Simulation summary

compound; symmetry; case; functional; remark; result; observed
Co6TiTaSc4; I4/mmm; -; DFT-r2SCAN; doubtful; E_form -0.36 eV/atom; -
Pd2S3; R-3m; pressurized to 4.5 GPa; vdW-DF; -; computed band gap 0.00 eV; -
MoNb2Ge2; P4/mbm; -; r2SCAN+D3(BJ)-ATM; -; mean atomic volume 16.1 A^3/atom; -
cesium hexafluoromanganate(IV) (Cs2MnF6); P-3m1; ε_biax = +1% in the (0001) plane; DFT (LDA); -; net magnetic moment μ 0.33 μB/atom; -
WTiSe4; P2/m; in the HfWSe4 lattice; rVV10; -; "density of electronic states g(E) within roughly 0.2 eV on either side of the Fermi level 0.721 states/eV per atom; G_VRH 22.05 GPa; modulus of elasticity (Hill average) 53.21 GPa; Poisson's ratio (Voigt–Reuss–Hill average) 0.207"; -
bismuth diselenide (BiSe2); Ibam; -; DFT-r2SCAN; -; mean atomic volume 28.2 A^3/atom; -
Ni2Pb3Se5; Cmmm; -; r2SCAN+rVV10; -; computed band gap 0.00 eV; -
MnCrW2; Fm-3m; in the V2CrMn lattice; SOGGA11; -; net magnetic moment μ 0.00 μB/atom; -
HfAg3F7; Cm; +2.4% [100] uniaxial strain; DFT-r2SCAN; -; electron effective mass 0.65 m_0; -
CaCuO2; Cmmm; +1% uniaxial strain along [001]; r2SCAN+D3(BJ); -; computed band gap 0.00 eV; unstrained CaCuO2 (P4/mmm): band gap = 1.5 eV
Ni2SmSb2; I4/mmm; -; r2SCAN+SOC; not the ground state; net magnetic moment μ 1.14 μB/atom; -
R-niobium pentoxide; -; ε_biax = +1.5% in the (100) plane; DFT-PBEsol; -; electron effective mass 0.69 m_0; Nb2O5 (α): electron mass = 4 m_e (oxygen-deficient, n-type, Seebeck effect)
Ti3La4O12; R-3; ε_biax = +1.6% in the (0001) plane; DFT-HSE06; -; computed lowest direct bandgap 4.384 eV; unstrained Ti3La4O12 (R-3): band gap = 3.9 eV (powder, diffuse reflectance)
Zr4SiC5; R3m; -; rev-vdW-DF2; -; density of electronic states g(E) within roughly 0.2 eV on either side of the Fermi level 0.558 states/eV per atom; -
SnAlMn; P4/nmm; 90° spin spiral; DFT-PBEsol; -; "largest on-site spin moment 2.094 μ_B; energy difference ΔE with respect to the FM-initialised solution 87.90 meV per Mn atom; density of electronic states g(E) within roughly 0.4 eV on either side of the Fermi level 0.685 states/eV per atom"; -
La2Cu2PbSn; P-6m2; +0.8% biaxial strain in the (0001) plane; DFT (LDA); -; mean atomic volume 24.0 A^3/atom; -